Computed values

AlAsO$_{4}$ [P3$_{1}$21, #152]
functional: r²SCAN
static dielectric constant κ: 4.9

BaBeSiO$_{4}$ [R3, #146]
functional: r²SCAN
formation energy: -3.18 eV atom⁻¹

GaAcO$_{3}$ [R-3c, #167]
functional: r2SCAN, averaged at 300 K
average effective mass of holes: 1.33 mₑ

Mo$_{5}$Si$_{6}$ [I4/mmm, #139]
functional: r²SCAN
formation energy: -0.13 eV atom⁻¹

CsBiSe$_{2}$ [C2/c, #15]
functional: GGA-PBE
computed minimum direct band gap: 1.79 eV

Li$_{5}$Sc$_{2}$TaO$_{8}$ [C2, #5]
functional: DD-r2SCANH with spin-orbit coupling
DD-r2SCANH minimum direct gap minus fundamental gap: 0.24 eV

Bi2ScAlO6 [R3]
functional: r²SCAN
mean atomic volume: 12.4 Å³ per atom

SrSn$_{3}$Se$_{4}$ [R3m, #160]
functional: r2SCAN+rVV10
DOS effective mass of electrons m$_{de}$: 0.52 mₑ
electron effective mass in the lightest direction: 0.26 mₑ
largest principal value of the conduction-band effective mass tensor: 0.37 mₑ
interband spacing to the next-higher band at the electron band edge: 0.00 eV
m*$_{DOS}$,h: 0.14 mₑ
effective hole mass m$_{h}$* along the direction of smallest mass: 0.08 mₑ

Os$_{2}$B$_{3}$ [P6$_{3}$/mmc, #194]
functional: DFT-LDA
inverse absorption coefficient α⁻¹ at 30.4 nm from time-dependent density functional theory: 24.7 nm
inverse absorption coefficient α⁻¹ at 58.4 nm from time-dependent density functional theory: 5.0 nm
TDDFT reflectance at 30.4 nm: 1.71 %
TDDFT reflectance at 58.4 nm: 42.4 %

Bi(CO$_{3}$)(OH) [P2$_{1}$2$_{1}$2$_{1}$, #19]
functional: HSE
remark: without LO-TO splitting
highest Γ-point phonon frequency: 3696 cm⁻¹

NaLaW2O8 [I-4]
functional: HSE
computed bandgap: 5.71 eV
lab value: NaLaW2O8 (I41/a): optical gap 4.07 eV (powder, UV absorption spectroscopy)

LiNiAl$_{5}$ [P4/mmm, #123]
functional: GGA-PBEsol
net spin moment: 0.00 μ_B/atom

SrHF [F-43m, #216]
functional: optB86b-vdW
mean atomic volume: 16.3 Å³ per atom

NaPd$_{3}$N [Pm-3m, #221]
functional: r²SCAN
net spin moment: 0.00 μ_B/atom

ordered LiSn$_{0.5}$Ge$_{0.5}$O$_{2}$ [I-42m, #121]
functional: r²SCAN
mean atomic volume: 11.8 Å³ per atom

K3VO4 [I-42m]
functional: r²SCAN
conduction-band effective mass: 2.76 mₑ

NaBO$_{2}$ [R-3c, #167]
functional: r²SCAN
maximum phonon frequency ω$_{max}$ at the Gamma point (no NAC): 1582 cm⁻¹
position of the strongest Raman peak above 50 cm⁻¹: 627 cm⁻¹
dS/dΩ of the strongest Raman line with ω > 50 cm⁻¹: 25.3 10⁻⁹ per cm and steradian
total Raman efficiency S$_{tot}$ for shifts above 50 cm⁻¹ without LO lines: 69.3 10⁻⁹ per cm and steradian
Raman peak area ratio A$_{strongest}$/A$_{total}$ for non-LO modes above 50 cm⁻¹: 37 %

Ti$_{2}$AlC MAX phase
functional: GGA-PBEsol
average linear CTE at 300 K from full quasi-harmonic PBEsol calculations: 7.0 ppm/°C
proportion of the expansion from γ > 0 modes offset by γ < 0 modes at 300 K in PBEsol: 0.0 %
lab value: linear thermal expansion coefficient 8.8 10⁻⁶/K (211 MAX phase, polycrystal, dilatometry)

LiB13C2 [Imma]
functional: r²SCAN
net spin moment: 0.00 μ_B/atom

Lu$_{7}$Pd$_{2}$Te$_{2}$ [Imm2, #44]
functional: r2SCAN+rVV10
mean atomic volume: 25.0 Å³ per atom
lab value: volume 25.34 Å³/atom (diffraction)

Ni$_{3}$Ga$_{4}$Al$_{3}$ [Im-3m, #229]
functional: PBEsol, at 300 K with vibrations
PBEsol volume at 300 K including vibrational effects: 14.49 Å³ per atom

BaHgSi [P63/mmc]
functional: r2SCAN, from the Fermi surface
mean plasma frequency: 1.83 eV

NaCa4Ta3S12 [I-42d]
functional: r²SCAN
net spin moment: 0.00 μ_B/atom

LiAu(OH)2 [Ibam]
functional: HSE
computed minimum direct band gap: 2.18 eV